Computed values

We ran r2SCAN on LaAuO in P4/nmm and found that its volume per atom is 20.7 Å³ per atom.
We ran r2SCAN on Ni7Ge4 in Imm2 and found that its volume per atom is 12.0 Å³ per atom.
When HfTaSi in I4/mmm is calculated with r2SCAN, the volume per atom is 17.7 Å³ per atom.
When Cd2ZnO3 in Imm2 is calculated with HSE06+D3, the volume per atom is 14.3 Å³ per atom.
When Zr4BeN2 in Cmcm is calculated with r2SCAN, the volume per atom is 15.0 Å³ per atom.
When Cs2Sn3I8 in C2/m is calculated with HSE06, the volume per atom is 50.7 Å³ per atom.
We ran r²SCAN+rVV10 on Zr2CuGe4 in Cmcm and found that its volume per atom is 17.1 Å³ per atom.
We ran r2SCAN on MgZrO3 in R3c and found that its volume per atom is 11.5 Å³ per atom.
We ran r2SCAN on Ba3SrSn2O6 in P-3m1 and found that its volume per atom is 20.1 Å³ per atom.
We ran r2SCAN on Ag2HgGeS4 in Pc and found that its volume per atom is 23.2 Å³ per atom.
When Tl2TiO3 in Pnma is calculated with HSE06, the volume per atom is 20.0 Å³ per atom.
When AlTi2O4 in Fd-3m is calculated with r²SCAN+U, the volume per atom is 10.6 Å³ per atom.
We ran r²SCAN+rVV10 on NaCl-type strontium telluride and found that its volume per atom is 37.0 Å³ per atom.
We ran r2SCAN on 6-manganese tetraphosphide and found that its volume per atom is 14.5 Å³ per atom. Measurements on it find a volume of 14.60 Å³/atom (diffraction).
When ZrReSi in P-62m is calculated with r2SCAN, the volume per atom is 16.0 Å³ per atom.
We ran r²SCAN+rVV10 on Li4CaMg8 in I4/mmm and found that its volume per atom is 22.7 Å³ per atom.
When zincblende zinc polonide is calculated with r2SCAN, the volume per atom is 31.6 Å³ per atom. Experimentally, ZnPo (F-43m) has a volume of 31.39 Å³/atom (diffraction).
When HgCd2Te3 in P3m1 is calculated with r²SCAN+rVV10, the volume per atom is 34.6 Å³ per atom.
We ran r2SCAN on Tb5NiS4 in C2/m and found that its volume per atom is 21.6 Å³ per atom.
When Ag2HgSiSe4 in I-42m is calculated with r2SCAN, the volume per atom is 25.8 Å³ per atom.
We ran r²SCAN+rVV10 on ZnSb2O4 in P42/mbc and found that its volume per atom is 15.2 Å³ per atom. As measured, ZnSb2O4 (P42/mbc) has a volume of 15.28 Å³/atom (diffraction).
When Li4OBr2 in I4/mmm is calculated with r2SCAN, the volume per atom is 15.0 Å³ per atom.
When Pb7In16ZrO40 in Fmm2 is calculated with r2SCAN, the volume per atom is 14.9 Å³ per atom.
When defect chalcopyrite cadmium gallium telluride is calculated with HSE06, the volume per atom is 32.9 Å³ per atom. When CdGa2Te4 (I-4) is measured, the volume is 31.32 Å³/atom (diffraction).
We ran r2SCAN on FeCoP in Pnma and found that its volume per atom is 10.8 Å³ per atom.
When orthorhombic yttrium cobaltite (spin-paired calculation) is calculated with r²SCAN+rVV10, the volume per atom is 10.1 Å³ per atom.
We ran r2SCAN on TbAuGa2 in Cmcm and found that its volume per atom is 19.1 Å³ per atom.
When CuAl5 in P4/mmm is calculated with r²SCAN+rVV10, the volume per atom is 15.0 Å³ per atom.
We ran r2SCAN on SrMg5Cu2 in Immm and found that its volume per atom is 22.6 Å³ per atom.
We ran r2SCAN on LiAg2Sn in P6_3/mmc and found that its volume per atom is 18.9 Å³ per atom. Experiment gives LiAg2Sn (Fm-3m) a volume of 17.90 Å³/atom (293 K, diffraction).
We ran r2SCAN on Nb36B23S in Pmm2 (no spin) and found that its volume per atom is 12.8 Å³ per atom.
When NaCaMgAlSi4O12 in C2 is calculated with r²SCAN+rVV10, the volume per atom is 10.4 Å³ per atom.